Young's modulus: calculated and measured

NbIr (P4/mmm)
- calculated, LDA: 316.4 GPa
- calculated, PBEsol: 307.7 GPa
- calculated, HSE06: 300 GPa
- experiment: 268 GPa (L1_0)

B6P (R-3m)
- calculated, PBE: 433 GPa
- calculated, r2SCAN+rVV10: 460 GPa
- calculated, r2SCAN: 460 GPa
- experiment: 454 GPa (polycrystal, nanoindentation)

aragonite CaCO3 (Pnma)
- calculated, r2SCAN: 99 GPa
- calculated, r2SCAN+rVV10: 105 GPa
- experiment: 92.6 GPa (aragonite)

fluorite-type CoSi2 (Fm-3m)
- calculated, LDA: 204.4 GPa
- calculated, PBE: 174.9 GPa
- calculated, r2SCAN: 211 GPa
- experiment: 160 GPa

A15 Cr3Si
- calculated, PBEsol: 415 GPa
- calculated, PBE: 384 GPa
- calculated, r2SCAN: 353 GPa
- experiment: 342 GPa (single crystal, Voigt-Reuss mean of ultrasonic elastic constants)
- experiment: 350 GPa
- experiment: 351 GPa

TiB (Pnma)
- calculated, PBE: 437 GPa
- calculated, PBEsol: 459.4 GPa
- calculated, HSE06: 496.1 GPa
- experiment: 467 GPa (whisker)
- experiment: 371 GPa

rock-salt NaBr (Fm-3m)
- calculated, HSE06: 30.3 GPa
- calculated, PBE0: 30.5 GPa
- calculated, PBE: 28.27 GPa
- experiment: 29 GPa

face-centered cubic Co
- calculated, r2SCAN: 276 GPa
- calculated, LDA: 330.2 GPa
- calculated, PBEsol: 301.8 GPa
- experiment: 199.7 GPa (β (fcc), 298 K)